As measured, unstrained Nb3Rh (Pm-3n) has a volume of 16.73 Å³/atom (diffraction).
Q: What does r²SCAN give for Nb3Rh (Pm-3n) (+1.5% biaxial strain in the (001) plane)?
A: The V/N is 17.4 Å^3/atom.